compound; space group; functional; result; measured
CoZr₂Sb; P2₁/m; r2SCAN; maximum integrated spin magnetization within an atomic sphere 1.22 Bohr magnetons; -
CdIn2NpCl8; P2/m; r2SCAN+U; maximum integrated spin magnetization within an atomic sphere 2.90 Bohr magnetons; -
perovskite CrLuO₃; -; r2SCAN+U; "maximum integrated spin magnetization within an atomic sphere 2.38 Bohr magnetons; mean spin-splitting energy over the uppermost 1 eV of the occupied bands 0.022 eV; average spin splitting within 1 eV above the conduction band minimum 0.014 eV; stabilization energy of the best altermagnetic state over the best competing magnetic state 1.2 meV per magnetic atom"; ordered moment 2.51 μB (for Cr, 4.2 K)
Mg2MnCo5B2; Pbam; r2SCAN; "maximum integrated spin magnetization within an atomic sphere 3.33 Bohr magnetons; mean spin-splitting energy over the uppermost 1 eV of the occupied bands 0.019 eV; average spin splitting within 1 eV above the conduction band minimum 0.039 eV"; -
Al₁₀Cr₂Ca; P4/nmm; r2SCAN; "maximum integrated spin magnetization within an atomic sphere 2.40 Bohr magnetons; mean spin-splitting energy over the uppermost 1 eV of the occupied bands 0.046 eV; average spin splitting within 1 eV above the conduction band minimum 0.054 eV; maximum current spin polarization 37 %; stabilization energy of the best altermagnetic state over the best competing magnetic state 13 meV per magnetic atom"; -
GdSbO4; P21/c; r2SCAN; "maximum integrated spin magnetization within an atomic sphere 6.85 Bohr magnetons; stabilization energy of the best altermagnetic state over the best competing magnetic state -0.1 meV per magnetic atom"; -
In₂CoSc; Cmcm; r2SCAN; maximum integrated spin magnetization within an atomic sphere 1.29 Bohr magnetons; -
Mn₁₁TiZr; Cm; r2SCAN; maximum integrated spin magnetization within an atomic sphere 3.65 Bohr magnetons; -
MnO2; I4/m; r2SCAN+U; "maximum integrated spin magnetization within an atomic sphere 2.59 Bohr magnetons; mean spin-splitting energy over the uppermost 1 eV of the occupied bands 0.056 eV; average spin splitting within 1 eV above the conduction band minimum 0.045 eV; stabilization energy of the best altermagnetic state over the best competing magnetic state 4.3 meV per magnetic atom"; MnO2 (P42/mnm): ordered moment 2.34 μB (for Mn)
SnNi₅Te₂; I4/mmm; r2SCAN+rVV10; maximum integrated spin magnetization within an atomic sphere 0.19 Bohr magnetons; -
MnSO₄; Pnma; r2SCAN+U; "maximum integrated spin magnetization within an atomic sphere 4.22 Bohr magnetons; mean spin-splitting energy over the uppermost 1 eV of the occupied bands 0.006 eV; average spin splitting within 1 eV above the conduction band minimum 0.007 eV; stabilization energy of the best altermagnetic state over the best competing magnetic state 1.1 meV per magnetic atom"; MnSO4 (CrVO4 type): ordered moment 4.8 μB (for Mn, neutron diffraction)
PdSb₂O₆; P4₂/mnm; r2SCAN; "maximum integrated spin magnetization within an atomic sphere 1.27 Bohr magnetons; stabilization energy of the best altermagnetic state over the best competing magnetic state -45 meV per magnetic atom"; -
AgGdBaSe₂S; Cmcm; r2SCAN+rVV10; "maximum integrated spin magnetization within an atomic sphere 6.97 Bohr magnetons; stabilization energy of the best altermagnetic state over the best competing magnetic state -0.6 meV per magnetic atom"; -
Al₃Co₂La; Cmcm; r2SCAN; maximum integrated spin magnetization within an atomic sphere 1.26 Bohr magnetons; -
MnSrS₂; P2₁/c; r2SCAN; "maximum integrated spin magnetization within an atomic sphere 4.02 Bohr magnetons; stabilization energy of the best altermagnetic state over the best competing magnetic state -0.6 meV per magnetic atom"; -
Co₃Zr₂; Fdd2; r2SCAN; "maximum integrated spin magnetization within an atomic sphere 1.77 Bohr magnetons; stabilization energy of the best altermagnetic state over the best competing magnetic state -41 meV per magnetic atom"; -
AgTlRbBr₆; C2; r2SCAN+rVV10; maximum integrated spin magnetization within an atomic sphere 0.31 Bohr magnetons; -
FeTaB; Pmma; r2SCAN; "maximum integrated spin magnetization within an atomic sphere 1.60 Bohr magnetons; stabilization energy of the best altermagnetic state over the best competing magnetic state -11 meV per magnetic atom"; -
MnAsO₄·H₂O; C2/c; r2SCAN+U; "maximum integrated spin magnetization within an atomic sphere 3.34 Bohr magnetons; stabilization energy of the best altermagnetic state over the best competing magnetic state -2.4 meV per magnetic atom"; -
TiVPd; P4/nmm; r2SCAN; maximum integrated spin magnetization within an atomic sphere 0.71 Bohr magnetons; -
WTl₂Cl₂F₄; C2/m; r2SCAN+U; maximum integrated spin magnetization within an atomic sphere 0.89 Bohr magnetons; -
GaMnCl₅; C2/c; r2SCAN+U+rVV10; "maximum integrated spin magnetization within an atomic sphere 4.42 Bohr magnetons; mean spin-splitting energy over the uppermost 1 eV of the occupied bands 0.026 eV; average spin splitting within 1 eV above the conduction band minimum 0.10 eV; stabilization energy of the best altermagnetic state over the best competing magnetic state 0.0 meV per magnetic atom"; -
NbCoCa₂O₆; P2₁/m; r2SCAN+U; "maximum integrated spin magnetization within an atomic sphere 2.97 Bohr magnetons; stabilization energy of the best altermagnetic state over the best competing magnetic state -12 meV per magnetic atom"; -
ScFeMgO₄; Imma; r2SCAN+U; maximum integrated spin magnetization within an atomic sphere 3.85 Bohr magnetons; -